Q: What does DFT (r2SCAN) give for orthorhombic Pd5Ga2 (Pnma, orthorhombic)?
A: The interband ε2 (3 eV) is 11 and the interband ε2 (5 eV) is 6.2.

Q: What does DFT (r2SCAN) give for NaScGe2O6 (C2/c)?
A: The bulk modulus is 82 GPa.
In experiments on NaScGe2O6 (C2/c), the bulk modulus is 79 GPa (single crystal, single-crystal X-ray diffraction in a diamond-anvil cell).